{"compound": "Ni2Al3", "space_group": "I4/mmm", "method": "DFT-HSE06", "density of states within about 0.2 eV of the Fermi level [states/eV per atom]": 0.184}
{"compound": "V6W", "space_group": "R-3", "method": "DFT-PBEsol", "density of states within about 0.2 eV of the Fermi level [states/eV per atom]": 1.473}
{"compound": "CoNiCu3", "space_group": "Imm2", "system": "at 5 GPa", "method": "OFR2", "density of states within about 0.2 eV of the Fermi level [states/eV per atom]": 0.706, "spin polarisation near the Fermi level [%]": -47.45, "largest spin moment on one atom [μB]": 1.677}
{"compound": "Co3Ni", "space_group": "P-6m2", "system": "+1% biaxial strain in the (0001) plane, other dimensions held", "method": "WC", "density of states within about 0.2 eV of the Fermi level [states/eV per atom]": 0.993, "mean Fermi velocity [10⁵ m/s]": 2.972, "spin polarisation near the Fermi level [%]": -68.48, "largest spin moment on one atom [μB]": 1.698}
{"compound": "Hf3S4Te2", "space_group": "P-3m1", "method": "r2SCAN+D3(BJ)", "density of states within about 0.2 eV of the Fermi level [states/eV per atom]": 0.193}
{"compound": "AuAl", "space_group": "P21/m", "method": "OFR2", "density of states within about 0.2 eV of the Fermi level [states/eV per atom]": 0.231}
{"compound": "Sc4AsTeSeS", "space_group": "P2/m", "system": "with the lattice vectors of Sc4SbTeSeS", "method": "DFT-r2SCAN", "density of states within about 0.2 eV of the Fermi level [states/eV per atom]": 0.523}
{"compound": "Pt5Cu", "space_group": "P-62m", "method": "DFT (LDA)", "density of states within about 0.2 eV of the Fermi level [states/eV per atom]": 1.618}
{"compound": "CoAg2Al2", "space_group": "Imm2", "method": "LAK", "density of states within about 0.2 eV of the Fermi level [states/eV per atom]": 0.389}
{"compound": "Pt5PbP", "space_group": "P4/mmm", "method": "rev-vdW-DF2", "density of states within about 0.2 eV of the Fermi level [states/eV per atom]": 0.342}
{"compound": "post-perovskite ferric oxide", "system": "(001)-plane biaxial strain: -1.6%", "experiment": "unstrained Fe2O3 (α, corundum, R-3c): ordered moment = 5 μB (for Fe)", "method": "DFT-PBEsol", "density of states within about 0.2 eV of the Fermi level [states/eV per atom]": 0.790, "spin polarisation near the Fermi level [%]": -86.23, "largest spin moment on one atom [μB]": 3.695}
{"compound": "HfSn2", "space_group": "Cmcm", "system": "sheared by +1.5% between the [001] and [010] axes", "method": "DFT-PBEsol", "density of states within about 0.2 eV of the Fermi level [states/eV per atom]": 0.366, "energy relative to the unstrained cell [meV/atom]": 0.755, "shear stress [GPa]": 0.714}
{"compound": "Ta2MoPt", "space_group": "P4/mmm", "method": "DFT-PBEsol", "density of states within about 0.2 eV of the Fermi level [states/eV per atom]": 0.829, "mean Fermi velocity [10⁵ m/s]": 4.152}
{"compound": "TiSn2S2Te2Se2", "space_group": "C2/m", "system": "(100)-plane biaxial strain: -1%", "method": "r2SCAN+D3(BJ)", "remark": "doubtful", "density of states within about 0.2 eV of the Fermi level [states/eV per atom]": 0.245}
{"compound": "TaNb2WC4", "space_group": "R3m", "method": "DFT (LDA)", "density of states within about 0.2 eV of the Fermi level [states/eV per atom]": 0.347}
{"compound": "Ge3Si4C3", "space_group": "R3m", "system": "+3% axial strain in the [11-20] direction", "method": "DFT-PBEsol", "density of states within about 0.2 eV of the Fermi level [states/eV per atom]": 0.173, "energy relative to the unstrained cell [meV/atom]": 5.567, "uniaxial stress, positive in tension [GPa]": 4.336}
{"compound": "SbSO", "space_group": "I4/mmm", "system": "at 4 GPa", "method": "DFT (LDA)", "density of states within about 0.2 eV of the Fermi level [states/eV per atom]": 0.116}
{"compound": "ZrTi2MoZn2", "space_group": "Cmmm", "method": "r2SCAN+SOC", "density of states within about 0.2 eV of the Fermi level [states/eV per atom]": 0.851}
{"compound": "Cu2V2Se3S3", "space_group": "Pm", "system": "+1.5% uniaxial strain along [001]", "method": "r2SCAN+D3(BJ)", "density of states within about 0.2 eV of the Fermi level [states/eV per atom]": 0.543, "energy relative to the unstrained cell [meV/atom]": 0.806, "uniaxial stress, positive in tension [GPa]": 1.073}
{"compound": "BaAg2AlSe4", "space_group": "I-42m", "method": "DFT-HSE06", "density of states within about 0.2 eV of the Fermi level [states/eV per atom]": 0.324}
{"compound": "Hf2ZrTiN4", "space_group": "C2/m", "method": "SCAN", "density of states within about 0.2 eV of the Fermi level [states/eV per atom]": 0.361}
{"compound": "Al3NbW2Ag2", "space_group": "Pmm2", "system": "at 3 GPa", "method": "DFT (LDA)", "density of states within about 0.2 eV of the Fermi level [states/eV per atom]": 0.459}
{"compound": "CaTeSe2", "space_group": "P4mm", "system": "with the lattice vectors of BaTeSe2", "method": "BEEF-vdW", "remark": "doubtful: the k-mesh, or the interpolation on it, may be too coarse", "density of states within about 0.2 eV of the Fermi level [states/eV per atom]": 0.020}
{"compound": "RhFe3", "space_group": "Pmmn", "method": "MS-B86bl", "density of states within about 0.2 eV of the Fermi level [states/eV per atom]": 1.597, "spin polarisation near the Fermi level [%]": -8.11, "largest spin moment on one atom [μB]": 2.540}
{"compound": "Ni2Co7", "space_group": "Immm", "system": "+1% biaxial strain in the (100) plane", "method": "DFT-PBEsol", "density of states within about 0.2 eV of the Fermi level [states/eV per atom]": 1.080, "spin polarisation near the Fermi level [%]": -71.79, "largest spin moment on one atom [μB]": 1.710, "energy relative to the unstrained cell [meV/atom]": 3.055, "mean in-plane stress, positive in tension [GPa]": 4.651}
{"compound": "L12 VRh3", "system": "(111)-plane biaxial strain: +2.4%", "method": "DFT-HSE06", "density of states within about 0.2 eV of the Fermi level [states/eV per atom]": 0.385, "mean Fermi velocity [10⁵ m/s]": 7.114}
{"compound": "V6GeSn", "space_group": "Pm-3", "system": "at 6 GPa", "method": "AM05", "density of states within about 0.2 eV of the Fermi level [states/eV per atom]": 1.489}
{"compound": "NbV2Si", "space_group": "Ama2", "system": "(100)-plane biaxial strain: -0.5%", "method": "DFT (LDA)", "density of states within about 0.2 eV of the Fermi level [states/eV per atom]": 1.301}
{"compound": "Ti3Ru", "space_group": "Pm-3n", "method": "DFT-HSE06", "density of states within about 0.2 eV of the Fermi level [states/eV per atom]": 0.991}
{"compound": "Ti2S", "space_group": "P63/mmc", "method": "DFT (LDA)", "density of states within about 0.2 eV of the Fermi level [states/eV per atom]": 0.676}
{"compound": "TiMoRu2", "space_group": "P4/mmm", "system": "-1.6% biaxial strain in the (100) plane", "method": "DFT-r2SCAN", "remark": "doubtful: the average over energy may be far from the value at the Fermi level itself, and can even change the other way", "density of states within about 0.2 eV of the Fermi level [states/eV per atom]": 0.696}
{"compound": "manganese(II) nitride", "space_group": "I4/mmm", "system": "(001)-plane biaxial strain: +2%", "experiment": "unstrained Mn3N2 (I4/mmm): ordered moment = 3.4 μB (for Mn, 11 K, neutron powder diffraction)", "method": "DFT-r2SCAN", "remark": "not the ground state", "density of states within about 0.2 eV of the Fermi level [states/eV per atom]": 0.512, "spin polarisation near the Fermi level [%]": 6.94, "largest spin moment on one atom [μB]": 3.144}